With r²SCAN, we obtain for 3R-silver indium oxide a second-order elastic constant C33 of 322.6 GPa, a second-order elastic constant C44 of 8.57 GPa and a νH of 0.389.
Calculations on Sb2Te2Se (space group No. 71) with MACE-MPA-0 (machine-learned potential) yield a frequency of the lowest Γ-point optical mode (negative values denote imaginary frequencies) of -69.64 cm⁻¹.
With PBEsol, we obtain for Zr4MoN4 (space group No. 87) (+1.5% biaxial (001) strain at constant perpendicular cell length) an electronic density of states near the Fermi level (within about 0.2 eV) of 0.272 states/eV per atom, a total energy per atom referenced to zero strain of 10.60 meV per atom and an average in-plane normal stress (+ tensile, − compressive) of 8.855 GPa.
With HSE06+D3, we obtain for C4H8N2O2Se (space group No. 2) (at 1.5 GPa) a maximum distance from C to its first-shell neighbors of 1.394 Å and a ΔV/V0 of -8.865 %.
Calculations on CdPI (space group No. 63) with r²SCAN+D3(BJ) yield an electronic density of states near the Fermi level (within about 0.2 eV) of 0.158 states/eV per atom, a modulus of rigidity (Hill average) of 9.87 GPa, a Young's modulus E in the Hill approximation of 25.93 GPa and a νH of 0.314.
Calculations on InAl3P3Sb (space group No. 25) (+2% [001] uniaxial strain) with PBEsol yield a CBM effective mass of 0.30 m_e.
Calculations on SrB2PbSe6 (space group No. 148) with LAK yield a calculated minimum direct energy gap of 0.186 eV.
Calculations on VNi3Se4 (space group No. 111) (+2% isotropic strain within the (001) plane) with HSE06 yield a volume per atom of 19.4 A^3/atom.
With rSCAN, we obtain for Mo2Ga2C (space group No. 194) (remark: doubtful: it includes the strain energy of another functional's geometry) an E_f of -0.21 eV per atom.
With PBEsol, we obtain for Ru4CuAl3 (space group No. 123) an electronic density of states near the Fermi level (within about 0.4 eV) of 0.939 states/eV per atom.
With HSE06, we obtain for Cd4SnSe2Te3 (space group Imm2) a calculated band gap of 0.00 eV.
Calculations on Pt2Zr2O (space group No. 123) with SevenNet-0 (machine-learned potential) yield an E_f of -1.09 eV per atom.
With PET-MAD-S 1.6 (machine-learned potential), we obtain for BaCaBi (space group No. 129) (remark: without LO-TO splitting) a top zone-centre optical mode of 186 cm⁻¹.
With r²SCAN+D3(BJ), we obtain for VNO2F6 (space group Cmmm) (at 0.5 GPa) a volume per atom of 11.7 A^3/atom.
With optB88-vdW, we obtain for fcc iridium (space group No. 225) (-1.5% isotropic strain within the (110) plane) a volume per atom of 14.4 A^3/atom. Experiment gives unstrained Ir (Fm-3m) a volume of 14.15 Å³/atom (diffraction).
Calculations on Cu2ZnSiSSe3 (space group No. 8) (Cm chemical order, 50% hetero-pairs) with HSE06 yield a mass per unit volume of 4.910 g/cm^3, a mean nearest-neighbour (NN) spacing of 2.275 Å, a lattice constant a of 10.81 Å, a cell length b of 7.848 Å, a lattice parameter c of 7.806 Å and a β (conventional cell) of 90.51 deg.
Calculations on ScTiN2 (space group No. 123) (with the lattice vectors of ScZrN2) with TM yield an electronic density of states near the Fermi level (within about 0.2 eV) of 0.342 states/eV per atom and an average band velocity magnitude at EF of 5.613 10⁵ m/s.
Calculations on La2SiBr2 (space group No. 164) with RPA@r²SCAN (remark: doubtful: it includes the strain energy of another functional's geometry) yield an E_f of -1.60 eV per atom.
Calculations on InAl4P4As (space group No. 82) (with the lattice vectors of GaAl4P4As) with PBEsol yield a calculated minimum direct energy gap of 1.910 eV.
Calculations on Mg3Ga2O6 (space group No. 160) (with the lattice vectors of Mg3In2O6) with r²SCAN+rVV10 yield a CBM effective mass of 0.27 m_e.
With MS1, we obtain for C14H8O2 (space group No. 14) (at 1.5 GPa) (remark: doubtful) a hole effective mass mh* harmonically averaged over directions of 2.275 m_e.
Calculations on ScCu4Cd (space group F-43m) with HSE06 yield an E_f of -0.24 eV per atom.
With HSE06, we obtain for Mg2LuSbO6 (space group No. 12) a calculated minimum direct energy gap of 4.305 eV and a median optical transition energy E_med of 11.24 eV.
With rVV10, we obtain for GeFBr (space group No. 11) a calculated band gap of 2.38 eV.
With HSE06, we obtain for Ti2N2Te (space group No. 164) an E_f of -1.26 eV per atom.
With GW (G0W0@r²SCAN), we obtain for GeBi2Sb2Se7 (space group P-3m1) a calculated minimum direct energy gap of 0.508 eV.
With PBE0, we obtain for KHBr2 (space group No. 140) (strained +1.5% in shear between [001] and [100]) a calculated band gap of 6.16 eV.
With PBEsol, we obtain for NbW5Mo2 (space group No. 123) an electronic density of states near the Fermi level (within about 0.4 eV) of 0.463 states/eV per atom, a modulus of rigidity (Hill average) of 147.6 GPa, a Young's modulus E in the Hill approximation of 379.7 GPa, a largest normal-mode wavenumber at the simulation cell's Brillouin-zone center of 275.6 cm⁻¹, an energy relative to the I4/mmm ordering of 0.511 meV per atom and a νH of 0.286.
With r²SCAN+SOC, we obtain for La2O2Cl5 (space group Cmmm) a calculated band gap of 0.00 eV.
Calculations on HfZrC2 (space group No. 194) with PBEsol yield an electronic density of states near the Fermi level (within about 0.4 eV) of 0.180 states/eV per atom.
With PET-OMat-S+D3(BJ) (machine-learned potential), we obtain for C2H10N2OSe3W (space group No. 14) (remark: doubtful: it relaxed to a cell whose proportions differ from the given one's by over 8%) a modulus of rigidity (Hill average) of 9.97 GPa, a Young's modulus E in the Hill approximation of 25.60 GPa, a νH of 0.284, a polycrystalline longitudinal sound velocity of 3.043 km s⁻¹, a shear sound speed (polycrystalline) of 1.672 km s⁻¹ and a θD from elastic constants of 240.9 K.
Calculations on ScCu2TaO6 (space group No. 146) with r²SCAN (remark: doubtful) yield a volume per atom of 10.9 A^3/atom.